WMo2 intermetallic (P-3m1), (0001) biaxial strain, ε = +2.4% by r²SCAN -> cell length a 4.579 Å, unit-cell parameter c 2.684 Å, volumetric mass density 12.81 g cm⁻³, average nearest-neighbour interatomic distance 2.684 Å, shortest bond length from Mo to its first coordination sphere 2.684 Å, maximum first-shell bond length around molybdenum 2.793 Å
NaMgAs (P4/nmm), +1.5% uniaxial strain along [001] by PBE -> cell length a 4.405 Å, unit-cell parameter c 7.283 Å, volumetric mass density 2.873 g cm⁻³, average nearest-neighbour interatomic distance 2.819 Å, shortest bond length from Na to its first coordination sphere 3.038 Å, maximum first-shell bond length around sodium 3.675 Å [measured: unstrained NaMgAs (P4/nmm): a = 4.417, c = 7.13 Å (diffraction)]
zinc-blende indium monophosphide by r²SCAN -> V/N 26 A^3/atom [measured: volume 25.41 Å³/atom (diffraction)]
NaBiSe2 (sodium bismuth selenide) (R3m) by PBE -> hole effective mass (harmonic mean over directions) 0.358 m₀
Pd2Au intermetallic (Cmcm), under 8 GPa pressure by PET-OMat-S (machine-learned potential) -> V/N 15 A^3/atom
PbGe9 (Cm) by PBE -> volumetric mass density 5.581 g cm⁻³, average nearest-neighbour interatomic distance 2.521 Å, cell length a 13.82 Å, lattice constant b 4.157 Å, unit-cell parameter c 10.22 Å, cell angle beta (conventional cell) 119.3 deg
rutile tin(IV) oxide by HSE06 -> calculated E_gap 2.8 eV [measured: band gap 3.5 eV (rutile)]
hafnium germanate (P-4m2), under 3 GPa pressure by PBE -> electron band mass 0.25 m₀
1T-NbSe2 (P-3m1), -2% biaxial strain in the (0001) plane by GFN1-xTB (tight binding) -> electronic density of states near the Fermi level (within about 0.2 eV) 1.155 states/eV per atom, ⟨v_F⟩ 2.311 10⁵ m/s
anatase titanium(IV) oxide (I41/amd), (001) biaxial strain, ε = +1.5% by GFN1-xTB (tight binding) -> calculated E_gap 1.7 eV [measured: unstrained TiO2 (anatase, I41/amd): band gap 3.2 eV]
RuCoIr2Si8 (ruthenium cobalt iridium silicide) (P2/m), lattice parameters set to RuCoNi2Si8 values by PBE -> average nearest-neighbour interatomic distance 2.302 Å, average Ir-site bond length (8 nearest neighbors) 2.410 Å
MgGePBi (R3m) by vdW-DF-cx -> electronic density of states near the Fermi level (within about 0.2 eV) 0.378 states/eV per atom, ⟨v_F⟩ 7.208 10⁵ m/s